{"formula": "Ti₃LiTe₆", "sg": "P3̄1m", "xc": "LDA", "formation energy [eV/atom]": -0.78}
{"formula": "FeHoO₃", "sg": "Pnma", "observed": "formation enthalpy = -1389 kJ/mol (compiled experimental thermochemistry)", "xc": "r²SCAN+U", "formation energy [eV/atom]": -2.91}
{"formula": "Ga₃S₄", "sg": "Fd3̄m", "xc": "r2SCAN", "formation energy [eV/atom]": -0.61}
{"formula": "Cu₄Zr₃Si₄", "sg": "Immm", "xc": "r2SCAN", "formation energy [eV/atom]": -0.62}
{"formula": "MgB₉N", "sg": "R3̄m", "xc": "HSE06", "formation energy [eV/atom]": -0.41}
{"formula": "OsSr₃O₇", "sg": "P4/mbm", "xc": "r2SCAN", "formation energy [eV/atom]": -2.21}
{"formula": "IrCaB", "sg": "Pnma", "xc": "r2SCAN", "formation energy [eV/atom]": -0.51}
{"formula": "Zr₂PbO₂", "sg": "I4/mmm", "xc": "r2SCAN", "formation energy [eV/atom]": -2.29}
{"formula": "Nb₂BaO₆", "sg": "Pmma", "xc": "r2SCAN", "formation energy [eV/atom]": -3.08}
{"formula": "Sn₃PdBa₂", "sg": "P6/mmm", "xc": "r2SCAN", "formation energy [eV/atom]": -0.77}
{"formula": "BiSb2Te3", "sg": "P-3m1", "xc": "HSE06", "formation energy [eV/atom]": -0.15}
{"formula": "HgRb₂AsI₆", "sg": "Fm3̄m", "xc": "r²SCAN+rVV10", "formation energy [eV/atom]": -0.79}
{"formula": "HoBiS3", "sg": "Pnma", "xc": "r2SCAN", "formation energy [eV/atom]": -1.40}
{"formula": "GaEr₄Te₃", "sg": "Cmmm", "xc": "r²SCAN+rVV10", "formation energy [eV/atom]": -1.34}
{"formula": "AlAsO₃", "sg": "Pnma", "xc": "r²SCAN+rVV10", "formation energy [eV/atom]": -2.13}
{"formula": "MnU", "sg": "Fd3̄m", "xc": "PBEsol", "formation energy [eV/atom]": 0.00}